niobium iron antimonide (NbFeSb) (space group F-43m, no. 216)
functional: r2SCAN, corrected for spin-orbit coupling
formation energy: -0.25 eV per atom

trirutile nickel tantalate
functional: HSEsol
calculated least direct gap: 4.52 eV

thallium lead iodide (TlPbI₃) (space group Cmcm, no. 63)
functional: GGA-PBE
formation energy: -0.66 eV per atom

ScAu (space group Pm-3m)
functional: vdW-DF-cx
volume: 18.9 Å³ per atom
measured: volume 19.14 Å³/atom (diffraction)

ilmenite cobalt titanate
functional: optB86b-vdW
spin moment of Co: 2.41 μB
measured: ordered moment 3.08 μB (ilmenite, for Co, 1.5 K, neutron powder diffraction)

chromium(II) orthosilicate (Cr₂SiO₄) (space group Fddd, no. 70)
functional: revPBE
lattice constant a: 5.762 Å
lattice constant b: 10.281 Å
lattice constant c: 11.122 Å
measured: a = 5.7, b = 9.585, c = 11.165 Å (diffraction, on the paper's own axes)

monazite samarium phosphate
functional: revPBE+D3
remark: of the electrons alone, at long wavelengths
refractive index: 1.87
birefringence: 0.0742

CeRu₄Sb₁₂ (space group Im-3, no. 204)
functional: r2SCAN, corrected for spin-orbit coupling
formation energy: -0.39 eV per atom

jeppeite (K2Ti6O13) (space group C2/m)
functional: r2SCANh
lattice constant a: 15.593 Å
lattice constant b: 3.776 Å
lattice constant c: 9.109 Å
cell angle β: 99.84 degrees

ZrSeS (space group P3m1, no. 156), geometry optimized at the r²SCAN+rVV10 level
functional: CAM-B3LYP
calculated band gap: 3.84 eV
measured: ZrSeS (P-3m1): band gap 1.46 eV (single crystal, n-type, approximate)

rhenium tetraboride (ReB₄) (space group P6₃/mmc, no. 194)
functional: optB88-vdW
lattice constant a: 2.943 Å
lattice constant c: 10.837 Å
measured: a = 2.93, c = 10.815 Å (hexagonal, puckered boron layers linked by B2 dumbbells, 300 K, synchrotron powder XRD)

CsErZnSe₃ (space group Cmcm, no. 63)
functional: GGA-PBE
lattice constant a: 4.158 Å
lattice constant b: 16.283 Å
lattice constant c: 10.936 Å
measured: a = 4.117, b = 15.816, c = 10.857 Å (153 K, diffraction, on the paper's own axes)

niobium nitride (NbN) (space group Fm-3m, no. 225)
functional: vdW-DF3-opt2
bulk modulus: 323 GPa
measured: bulk modulus 348 GPa

orpiment (arsenic trisulfide)
functional: HSEsol
calculated band gap: 2.66 eV
measured: band gap 2.7 eV (monoclinic alpha (orpiment), optical absorption)

CsCeCdSe3 (space group Cmcm), on the r2SCAN+rVV10 structure
functional: B3LYP
calculated least direct gap: 3.45 eV
measured: band gap 2.4 eV (orthorhombic)

cubic magnesium germanide
functional: PET-OMATPES (a learned potential that was trained on r2SCAN), at its own relaxed structure and not DFT's
volume: 21.5 Å³ per atom

α-ferric oxide (space group R-3c, no. 167), r2SCAN+U relaxed structure
functional: RPA
bulk modulus: 208 GPa
measured: bulk modulus 206.6 GPa (adiabatic)

distorted-rutile niobium dioxide (space group I4₁/a, no. 88)
functional: BEEF-vdW
bulk modulus: 201 GPa
measured: bulk modulus 235 GPa

dicobalt silicide (Co₂Si) (space group Pnma, no. 62)
functional: AM05
volume: 10.2 Å³ per atom
measured: volume 10.89 Å³/atom (diffraction)

Fe2P-type Pt₂Ge (space group P-62m, no. 189)
functional: MS2
formation energy: -0.39 eV per atom

hexagonal Sc₃In
functional: r²SCAN
longitudinal speed of sound: 5.27 km/s
transverse speed of sound: 3.09 km/s
Debye temperature: 357 K
measured: Debye temperature 343 K (from elastic constants, sound velocity)

orthorhombic osmium diboride (space group Pmmn, no. 59)
functional: vdW-DF2
lattice constant a: 2.944 Å
lattice constant b: 4.763 Å
lattice constant c: 4.158 Å
measured: a = 2.873 Å (powder XRD, on the paper's own axes)

CsLiSO4 (space group Pnma)
functional: BEEF-vdW
volume: 17.3 Å³ per atom
measured: volume 16.19 Å³/atom (diffraction)

europium diselenide (EuSe₂) (space group I4/mcm, no. 140)
functional: GGA-PBEsol
volume: 24.4 Å³ per atom

rocksalt vanadium nitride (space group Fm-3m, no. 225)
functional: GGA-PBE
volume: 8.7 Å³ per atom
measured: volume 8.79 Å³/atom (diffraction)

B11 TiAg
functional: LAK
formation energy: 0.02 eV per atom
measured: formation enthalpy -3.199 kJ/mol (powder, direct synthesis calorimetry)

xenotime holmium phosphate
functional: vdW-DF3-opt2
bulk modulus: 155 GPa
measured: bulk modulus 152 GPa (zircon, single crystal, 300 K, high-pressure single-crystal XRD)

ZrAu₂ (space group I4/mmm, no. 139)
functional: HSEsol
lattice constant a: 3.537 Å
lattice constant c: 8.713 Å
measured: a = 3.53 Å (MoSi2 type)

fcc rhodium
functional: r²SCAN
longitudinal speed of sound: 6.34 km/s
transverse speed of sound: 3.61 km/s
Debye temperature: 497 K
measured: longitudinal speed of sound 6190 m/s (fcc, 293 K), transverse speed of sound 3470 m/s, Debye temperature 512 K (compiled low-temperature limit)

Sr₂Si₅N₈ (space group Pmn2₁, no. 31)
functional: vdW-DF-cx
calculated band gap: 3.23 eV
measured: optical gap 4.4 eV (approximate, reflection spectrum)

AuTeI (space group P2₁/c, no. 14), geometry optimized at the r²SCAN+rVV10 level
functional: evGW0
calculated least direct gap: 1.67 eV
measured: optical gap 0.9 eV (approximate value, spectral reflectance)

AgBiP₂Se₆ (space group R-3, no. 148), geometry optimized at the r²SCAN+rVV10 level
functional: LC-ωPBE
calculated least direct gap: 6.26 eV
measured: smallest direct gap 1.67 eV (20 K, micro-thermoreflectance)